formula & space group & case & method & result & measured \\
\hline
HfTa$_{4}$W$_{5}$ & No. 123 & - & PET-OMAD-S (machine-learned potential) & shear modulus (Hill average) 53.38 GPa; Young's modulus (Hill average) 147.8 GPa; elastic constant C11 280.6 GPa; elastic constant C12 182.7 GPa; elastic constant C13 176.4 GPa; elastic constant C33 279.9 GPa & - \\
Sc$_{6}$MnGeN & No. 216 & - & HSE06 & magnetic moment 0.23 μB/atom & - \\
CoNi$_{5}$ & No. 189 & - & SevenNet-0 (machine-learned potential) & formation energy 0.03 eV/atom & - \\
SrRh$_{2}$SiGe & No. 8 & - & HISS & density of states within about 0.4 eV of the Fermi level 0.207 states/eV per atom & - \\
CaSn$_{2}$S$_{3}$ & No. 164 & - & r2SCANh+SOC & onset of strong absorption (10 per μm) 2.296 eV; reflectance at 589 nm 35.88 %; refractive index at 589 nm 3.974; extinction coefficient at 589 nm 0.227; refractive index at 193 nm 1.322; extinction coefficient at 193 nm 2.104 & - \\
Cr$_{5}$Si & No. 164 & - & r2SCAN & density of states within about 0.2 eV of the Fermi level 0.749 states/eV per atom & - \\
Ag$_{7}$Cu & No. 225 & on the lattice of Pt7Cu & r2SCAN & density of states within about 0.2 eV of the Fermi level 0.259 states/eV per atom & - \\
CaH2F4 & Fddd & - & HSE06 & computed smallest direct gap 9.997 eV; shear modulus (Hill average) 23.95 GPa; Young's modulus (Hill average) 63.15 GPa; Poisson's ratio (Hill average) 0.318; longitudinal speed of sound in a polycrystal 5.889 km/s; transverse speed of sound in a polycrystal 3.041 km/s & - \\
Rb₂PdPtO₄ & C2 & C2 ordered phase & WC & density of states within about 0.4 eV of the Fermi level 0.610 states/eV per atom & - \\
ZnO (zinc oxide) & No. 160 & - & PET-OMat-S (machine-learned potential) & volume 12.4 Å³/atom & ZnO (P63mc): volume = 11.90 Å³/atom (293 K, diffraction) \\
La4ZnCdAs8 & I-42m & +0.5% uniaxial strain along [100] & PBEsol & volume 23.9 Å³/atom & - \\
Pb$_{4}$GaNbO$_{8}$ & No. 65 & at 2 GPa & PBEsol & volume 13.9 Å³/atom & - \\